Ba4SrLa3Zn3TaO15 (P63mc) by r2SCAN meta-GGA → modulus of rigidity (G) 53 GPa, Young modulus 135 GPa
SnO2 (I4/m) by r2SCAN+rVV10 → K0 111 GPa [expt.: SnO2 (P42/mnm): bulk modulus 203 GPa (polycrystal, ultrasonic)]